Simulation summary

palmierite-type barium orthovanadate by r2SCANh (remark: without LO-TO splitting) => maximum zone-center phonon frequency (no LO-TO splitting) 890 cm^-1
neodymium gallate (No. 62) by PBE0 (remark: 4f levels left out) => calculated band gap 6.33 eV; vs experimental value: band gap 3.8 eV (single crystal)
Rb5Li6B11O22 (No. 5) by BLYP => calculated direct band gap 4.44 eV
Cs2ZnGe3Te8 (No. 19) by optB88-vdW => unit cell dimension a 8.225 Å, unit cell dimension b 13.170 Å, c-axis lattice parameter 18.971 Å; vs experimental value: a = 8.134, b = 13.114, c = 18.826 Å (293 K, diffraction, on the paper's own axes)
Ir2S3 (Pbcn) by HSE06+D3 => E_form -0.63 eV atom⁻¹; vs experimental value: formation enthalpy -234 kJ/mol
CaZn2P2 (No. 164) by optB86b-vdW => calculated direct band gap 1.00 eV
chalcopyrite ZnGeP2 (I-42d) by MS2 => C33 139 GPa, C44 71.2 GPa, C66 70.6 GPa
A15 V3Ge by vdW-DF3-opt2 => unit cell dimension a 4.725 Å; vs experimental value: a = 4.783 Å (Cr3Si type)
chalcopyrite AgFeSe2 by rVV10 => spin magnetic moment μS on the iron atom 3.04 Bohr magnetons
K3Cr2P3S12 (P21/c) by r2SCAN+D4 => calculated band gap 2.17 eV
T′-Nd2CuO4 (I4/mmm) by BEEF-vdW (remark: the same as without the splitting, since it is a metal in BEEF-vdW) => ω_max(Γ) with LO-TO splitting 483 cm^-1
Ga2Sn2S5 (No. 33) by DFT (PBE) => unit cell dimension a 12.732 Å, c-axis lattice parameter 11.028 Å; vs experimental value: a = 12.41, b = 6.22, c = 10.88 Å (diffraction, on the paper's own axes)